Computed values

[HSE] CsCrTe2 (R3m, #160), at a pressure of 0.5 GPa: net moment = 0.75 μB/atom
[HSE] Na4Co7O16 (P2_1, #4): net moment = 0.41 μB/atom
[HSE] MnAu6Ag2 (C2/m, #12), biaxial ε_∥ = +1.2%, (100) plane: net moment = 0.52 μB/atom
[LDA (VWN)] TiCoCu (I4mm, #107): net moment = 0.00 μB/atom
[OFR2] CoPt2Ni (P4/mmm): net moment = 0.82 μB/atom
[OFR2] CrWN2 (Cm, #8): net moment = 0.00 μB/atom
[WC] Fe2AlB2 MAB phase, parallel spins: net moment = 0.45 μB/atom; vs observed: Fe2AlB2 (orthorhombic Fe2AlB2 type, Cmmm): saturation moment per atom 0.5 μB (powder, SQUID magnetometry)
[r²SCAN] TaMnIrNi (Pmmm, #47): net moment = 0.70 μB/atom
[r²SCAN] WFeRu6 (P4/mmm) (remark: not the ground state): net moment = 0.00 μB/atom
[PBEsol+SOC] NiTa2Cl12 (P-1, #2): net moment = 0.13 μB/atom
[EV93] Cu2CoSn (R3m, #160), at a pressure of 2.5 GPa: net moment = 0.31 μB/atom
[HSE] MnFeGe (Pmmn, #59), biaxial ε_∥ = +2.4%, (001) plane: net moment = 2.03 μB/atom
[HSE] RuNi2Ga (P4/mmm, #123) (remark: doubtful): net moment = 0.69 μB/atom
[BEEF-vdW] VCrPt6 (P4/mmm, #123): net moment = 0.50 μB/atom
[LAK] Mg4MnCd3S4Te4 (Cm, #8), +4.5% uniaxial strain parallel to [010]: net moment = 0.31 μB/atom
[GGA-PBEsol] Cs2NiRhS4 (P2/c, #13), -2% uniaxial strain parallel to [010]: net moment = 0.12 μB/atom
[HSE] Ti2Cd (P63/mmc): net moment = 0.71 μB/atom
[GGA-PBEsol] NaRhF6 (R-3, #148): net moment = 0.25 μB/atom
[LDA+U] GdRu2Si2 (I4/mmm, #139): net moment = 1.44 μB/atom; vs observed: saturation moment per atom 1.4 μB (ThCr2Si2-type tetragonal, forced ferromagnetic, single crystal, 5 K, magnetization)
[LDA] FePt4Zn (P4/mmm, #123), biaxial ε_∥ = -3%, (001) plane: net moment = 0.53 μB/atom
[r²SCAN] Pu2O2Se (P-3m1, #164): net moment = 2.00 μB/atom
[TM] Ta5VPt2 (P-4m2, #115), antiferromagnetic order between adjacent (100) planes: net moment = 0.00 μB/atom
[PBEsol+SOC] Y2Co6Al3B (P-6m2) (remark: doubtful): net moment = 0.12 μB/atom
[HSE] CrNi2Te4 (C2/m, #12) (remark: doubtful): net moment = 0.15 μB/atom
[optB88-vdW+SOC] Ir5CoAl4 (P4/mmm): net moment = 0.27 μB/atom
[GGA-PBEsol] Ba2LaIrO6 (C2/m, #12): net moment = 0.20 μB/atom
[GGA-PBEsol] L12 PuPt3 (remark: doubtful): net moment = 0.06 μB/atom
[TASK] MoTlF6 (Fm-3m, #225): net moment = 0.12 μB/atom
[r²SCAN] Mn3Ir2PdNi6 (Pmm2): net moment = 1.17 μB/atom
[v2-sregTM] VPt2Se3Te3 (P3m1, #156): net moment = 0.17 μB/atom
[r²SCAN] FeTi2Si2 (P4/mbm, #127): net moment = 0.38 μB/atom
[HSE12s] MnCo3Pd2Ni2 (P-4m2): net moment = 1.53 μB/atom